* NaFeF₃ (sodium iron trifluoride) in Cmcm, no. 63, alternating spin-up and spin-down (010) planes: DFT-PBE largest single-site spin moment (m_max) 3.410 μ_B, energy difference E − E(FM start) -0.24 meV per Fe atom [experiment: NaFeF3 (Pnma): ordered moment = 4.25 μB (for Fe, at 2 K, by neutron diffraction, on a powder)]
* MnNiP in P-62m, no. 189: DFT-PBE cell volume per atom 11.4 Å³/atom
* LaYAl2O6 in R32, +3.6% uniaxial strain along [11-20]: vdW-DF-cx (remark: doubtful: the cells may differ in a second way, such as a distortion that only some of them made, so their differences needn't come from the stated change) hole effective mass (harmonic mean over directions) 1.083 m_0
* YNi₂Si₂ in I4/mmm, no. 139, +1.6% uniaxial strain parallel to [100]: DFT (LDA) N(E) within ~0.2 eV of E_F 0.595 states/eV per atom
* LiInHf₂O₆ in R3, no. 146, -1% uniaxial strain parallel to [0001]: PBE0@PBE calculated band gap 6.53 eV
* RhAl₃ in Pm-3m, no. 221, -2% uniaxial strain parallel to [111]: rev-vdW-DF2 cell volume per atom 14.4 Å³/atom
* PdNi₃Si₂ in P-3m1, no. 164: DFT-PBEsol cell volume per atom 11.5 Å³/atom
* Li₄CuF₅ in I4/mmm, no. 139: DFT-PBE (remark: doubtful: it includes the strain energy of another functional's geometry) ΔH_f -2.45 eV/atom
* Pt (platinum), P = 1.5 GPa: DFT-PBEsol cell volume per atom 14.9 Å³/atom [experiment: Pt (Fm-3m) at ambient pressure: volume = 15.08 Å³/atom (diffraction)]
* HfZrTiN3 in P3m1, +1.5% biaxial strain in the (0001) plane: DFT-PBEsol cell volume per atom 11.0 Å³/atom
* SnBiInTe₄, sheet: DFT-PBE (remark: doubtful) electron affinity 4.52 eV
* GaAlNSb in P3m1, no. 156: DFT-PBE mass density 5.232 g/cc, mean NN distance 2.237 Å, lattice constant a 3.156 Å, unit-cell parameter c 25.65 Å, average of the 4 shortest interatomic distances from the Sb site 3.072 Å